Calculated properties

Q: What does DFT (r2SCAN) give for a neutral Li antisite on the Ag site (Li_{Ag}) in LiAgCl2 (space group I-42d) (supercell size: 32 atoms)?
A: The mean outward shift of the defect site's first shell of neighbours is -0.183 Å and the largest shift of a host atom is 0.185 Å.

Q: What does HSE06@PBE give for tetragonal BiOCl (space group P4/nmm)?
A: The computed widest gap near the Fermi level is 3.555 eV and the computed gap between filled and empty levels is 3.555 eV.
In experiments on it, the band gap is 3.3 eV (layered tetragonal, powder, diffuse reflectance).

Task: estimate the MS0 result for a neutral In vacancy (V_{In}) in a sheet of InSb2Te4 (supercell size: 28 atoms).
Answer: density of states within about 0.4 eV of the Fermi level 0.281 states/eV per atom

Q: What does hybrid DFT (HSE06) give for the CsCdInP2 (100) surface (space group C2/m) (film 13.7 angstroms in thickness)?
A: The computed smallest direct gap is 1.416 eV.